Computed values

Compound, Space group, Case, Method, Remark, Result, expt.
Ga₂CuAgO₄, P-6m2, -, HSE06, -, volume 11.6 Å³ per atom, -
Fe₃Sn₂, R-3m, -, r2SCAN, -, density of states within about 0.2 eV of the Fermi level 0.488 states/eV per atom; spin polarisation near the Fermi level -19.61 %; largest spin moment on one atom 2.465 μB, "ordered moment = 2.1 μB (single crystal, for Fe, 5 K, saturation magnetization per Fe)"
Ag₂GeS₃, Cmc2₁, "+2.4% biaxial strain in (100), no Poisson relaxation", PBEsol, -, "energy relative to the unstrained cell 10.45 meV/atom; mean in-plane stress, positive in tension 3.186 GPa", -
TiMo₄, C2/m, -, PBEsol, -, density of states within about 0.2 eV of the Fermi level 0.604 states/eV per atom, -
ordered BaMg₀.₇₅Zn₀.₂₅, P4/mmm, -, HSE06, -, bulk modulus 17 GPa, -
V3Te4, C2/m, -, PBEsol, -, shortest distance from Te to its first shell of neighbours 2.597 Å; longest distance from Te to its first shell of neighbours 2.872 Å, -
C2CuN2Se2, C2/m, at 0.5 GPa, LDA, -, density of states within about 0.2 eV of the Fermi level 0.336 states/eV per atom; largest spin moment on one atom 0.000 μB, -
calcium tetraborate (CaB₄O₇), Cmcm, "+3.6% biaxial strain in (001), no Poisson relaxation", HSE06+BSE, -, refractive index at 589 nm with excitons 1.784, -
MnFe₈Ni₃, Pmmm, -, MS1, -, density of states within about 0.4 eV of the Fermi level 0.675 states/eV per atom; spin polarisation near the Fermi level -43.07 %; largest spin moment on one atom 3.437 μB, -
FeCo₂Ni₉, P4/mmm, at 4 GPa, EAM (force field), -, volume 10.8 Å³ per atom, -
Sn₂VSe₅S, Cm, -, HSE06+D3(BJ), -, largest spin moment on one atom 1.446 μB, -
SrCuSeF, P4/nmm, cell parameters taken from SrCuSF, HSE06, -, calculated band gap 3.09 eV, "SrCuSeF (P4/nmm): band gap = 2.8 eV (film, UV-vis-NIR optical transmission)"
V₂CrRh₅, Imm2, -, PET-OMat-S (machine-learned potential), -, volume 13.6 Å³ per atom, -
GaAl₅SbAs₅, Pmm2, shear strain of +1.5% between the [100] and [010] directions, r2SCAN+rVV10, -, calculated band gap 1.27 eV, -
chalcopyrite cadmium germanium phosphide, I-42d, "chemically ordered, I-4", r2SCAN, doubtful: it includes the strain energy of another functional's geometry, energy relative to the I-42d order -0.001 meV/atom, -
PdAu₆In₂, C2/m, -, OFR2, -, density of states within about 0.2 eV of the Fermi level 0.282 states/eV per atom, -
Nb₂NiPt, Pmm2, at 2 GPa, SOGGA11, -, volume 15.3 Å³ per atom, -
MgZr2Pt4Zn, R-3m, -, HSE06, -, density of states within about 0.2 eV of the Fermi level 0.445 states/eV per atom, -
CaPd₂SiP, I4mm, -0.5% uniaxial deformation along [100], r2SCAN, -, "density of states within about 0.2 eV of the Fermi level 0.416 states/eV per atom; energy relative to the unstrained cell 0.201 meV/atom; uniaxial stress, positive in tension -0.693 GPa", -
TaCoGe₂, P4/nmm, -, HSE06, -, lowest optical phonon at the zone centre (negative if imaginary) 84.88 cm⁻¹, -
Mg3Zn3SeTe5, P3m1, -, LDA, -, mean electron effective mass 0.18 electron masses, -
AgNa4Cl5, Immm, -, LDA, -, formation energy -1.68 eV per atom, -
Ga₆AlAs₆Sb, R3m, -1.5% equibiaxial strain in (11-20), PET-OMat-S+D3(BJ) (machine-learned potential), -, "energy relative to the unstrained cell 4.474 meV/atom; mean in-plane stress, positive in tension -2.041 GPa", -
Mg₃PdAu₅Zn₃, Imm2, -, CHGNet 0.3.0 (machine-learned potential), -, volume 16.8 Å³ per atom, -
NbWSe5, P21/m, "+2.4% biaxial strain in the (100) plane, other dimensions held", GFN1-xTB (tight binding), -, "density of states within about 0.4 eV of the Fermi level 0.482 states/eV per atom; energy relative to the unstrained cell 10.77 meV/atom; mean in-plane stress, positive in tension 3.448 GPa", -
CuInSiTe₄, I-4, -, mTASK, -, mean electron effective mass 0.26 electron masses, -
PdNiSi₂, P4mm, -, HSE06, -, calculated band gap 0.00 eV, -
Co₃Cu₅, P4/mmm, -, MACE-MPA-0 (machine-learned potential), -, volume 11.6 Å³ per atom, -
Pt₇Al, Fm-3m, "uniaxial strain ∥ [111]: +3%, transverse dimensions constant", HSE06, "doubtful: the average over energy may be far from the value at the Fermi level itself, and can even change the other way", density of states within about 0.2 eV of the Fermi level 0.838 states/eV per atom, -
In4AlN5, Cm, -, HSE06, -, calculated band gap 1.16 eV, -
Na₂YBiTe₄, P2/m, -, PBEsol, -, bulk modulus 31 GPa, -
InSbSSe₂, P3m1, "uniaxial strain ∥ [11-20]: +1%, transverse dimensions constant", LDA, -, "energy relative to the unstrained cell 0.463 meV/atom; uniaxial stress, positive in tension 0.900 GPa; hole mass (harmonic mean over directions) 0.501 m_e", -